DFT results

MACE-MPA-0 (machine-learned potential) gives CoNiCu in Cm (-3% uniaxial deformation along [010]) an energy relative to the unstrained structure of 7.258 meV per atom and a uniaxial stress (+ tensile, − compressive) of -7.360 GPa.

DFT-PBEsol predicts that Sn2Si6CGe7 in P3m1 has a unit-cell parameter a of 3.893 Å, a unit cell dimension c of 26.05 Å, a mass density of 4.499 g/cm³ and an avg. NN distance rNN of 2.341 Å.

PW91 gives χ-WCo3 a net magnetization of 0.22 μB per atom.

PBE+SOC gives an ultrathin sheet of ordered SnS1.5Se0.5 (remark: doubtful) an ionization energy of 6.19 eV.

HSE06@PBE gives SrSO3 in P21/m a calculated Eg (direct) of 5.935 eV.

rVV10 predicts that WMoSTe3 in P3m1 (+1% uniaxial strain along [1-100]) has a minimum optical phonon frequency ω_min at the Γ point (imaginary modes negative) of 21.82 cm^-1.

DFT-PBE gives ZrNbO4 in P4/mmm (+0.8% uniaxial deformation along [001]) a calculated VBM–CBM gap of 0.00 eV.

HSE06@PBE gives ordered Hf0.5Zr0.5GeO4 in I-4 (-4.5% uniaxial deformation along [001]) a calculated Eg (direct) of 6.004 eV.

DFT-PBE predicts that ordered Zn0.25Cd0.75O in P-43m (+2.25% uniaxial deformation along [001]) has an energy relative to the unstrained structure of 0.762 meV per atom and a uniaxial stress (+ tensile, − compressive) of 0.757 GPa.

DFT-PBE gives a sheet of Ga4Se3S (remark: doubtful) an ionization energy of 5.94 eV.

Experimentally, Bi (R-3m) has a volume of 35.39 Å³/atom (diffraction). DFT-PBE gives simple cubic elemental bismuth a cell volume per atom of 34.9 Å^3/atom.

DFT-HSE06 gives Cd2MnSeTe2 in Imm2 (-1% biaxial strain parallel to (001)) a calculated VBM–CBM gap of 1.42 eV.

vdW-DF-C09 predicts that tetragonal indium(II) telluride (-2.25% uniaxial deformation along [110]) (remark: without LO-TO splitting) has an ω_max(Γ) of 185 cm^-1.

SCAN gives ordered Sn0.5Si0.5O2 in I41md a hole effective mass mh* harmonically averaged over directions of 1.476 m_e.

CHGNet 0.3.0 (machine-learned potential) gives PtSTe in F-43m a cell volume per atom of 24.9 Å^3/atom.

DFT-PBE gives CaPbTi2O6 in P4mm (remark: doubtful) an electron effective mass m* of 0.92 m_e.

DFT (LDA) predicts that Ag2InSn in P3m1 (remark: doubtful: it includes the strain energy of another functional's geometry) has a formation energy per atom of 0.07 eV per atom.

DFT-PBEsol gives Cr2FeRuN in P4/mmm (+2% biaxial strain in the (110) plane) a strain perpendicular to the (110) plane of -1.338 %.

SevenNet-0 (machine-learned potential) gives Li2SrMgP2O8 in P-3 an elastic modulus C44 of 49.22 GPa, a Hill-averaged Poisson ratio of 0.269, a longitudinal wave speed cL in a polycrystal of 6.599 km/s, an aggregate shear-wave velocity VS of 3.711 km/s and an elastic Debye temperature θD of 551.6 K.

PET-OMat-S (machine-learned potential) predicts that RhCo in P-6m2 (-1% biaxial strain parallel to (0001)) has a cell volume per atom of 12.5 Å^3/atom.

When RuAl (Pm-3m) at ambient pressure is measured, the volume is 13.39 Å³/atom (diffraction). DFT-PBE predicts that CsCl-type ruthenium monoaluminide (under 12 GPa) has a cell volume per atom of 12.9 Å^3/atom.

DFT-PBE predicts that Nd2Ni9B6 in P6/mmm has a formation energy per atom of -0.33 eV per atom.

MS2 gives Li2GeMoO6 in R-3 a cell volume per atom of 9.5 Å^3/atom.

DFT-r2SCAN predicts that L12 PtAu3 (-1% uniaxial deformation along [111]) (remark: doubtful: the k-mesh, or the interpolation on it, may be too coarse) has an electronic DOS in a window of about ±0.2 eV centered on the Fermi energy of 0.426 states/eV per atom and a ⟨vF⟩ of 7.254 10⁵ m/s.

When unstrained In6Se7 (P21) is measured, the volume is 25.55 Å³/atom (diffraction). SevenNet-0 (machine-learned potential) predicts that In6Se7 in P21/m (-2% uniaxial deformation along [100]) has a cell volume per atom of 27.0 Å^3/atom.

DFT-r2SCAN gives VPbS2 in P63/mmc (-2% biaxial strain in the (11-20) plane) an energy relative to the unstrained structure of 10.59 meV per atom and an average in-plane stress (σxx + σyy)/2 (tensile > 0) of -4.251 GPa.

Experimentally, MoTe2 (P63/mmc) has a = 3.517 Å (2H) and a density of 7.7 g/cm³ (hexagonal, 298 K). r2SCAN+rVV10 predicts that 2H-MoTe2 in P63/mmc has a unit-cell parameter a of 3.546 Å, a unit cell dimension c of 14.21 Å, a mass density of 7.538 g/cm³, an avg. NN distance rNN of 2.724 Å, a minimum first-shell distance around Mo of 2.724 Å and a longest Mo bond length in the first coordination shell of 2.724 Å.

rev-vdW-DF2 predicts that Sn4S3Se5 in Cm (-1.5% biaxial strain in the (010) plane) has a cell volume per atom of 24.5 Å^3/atom.

PET-MAD-S 1.6 (machine-learned potential) predicts that WMo2N3 in C2/m (shear strain of +3.6% between the [100] and [010] directions) has an energy relative to the unstrained structure of 8.812 meV per atom and a shear stress τ of 7.987 GPa.

Experimentally, unstrained Na2WO4 (Fd-3m) has a volume of 13.59 Å³/atom (298 K, diffraction). DFT-PBEsol gives spinel sodium wolframate (+1.6% biaxial strain parallel to (001)) a cell volume per atom of 13.9 Å^3/atom.

DFT (LDA) predicts that NiCu2 in I4/mmm has a cell volume per atom of 10.5 Å^3/atom.

HSE06@PBE predicts that HfSSe in P2/m (-0.5% uniaxial deformation along [001]) has a calculated VBM–CBM gap of 1.15 eV.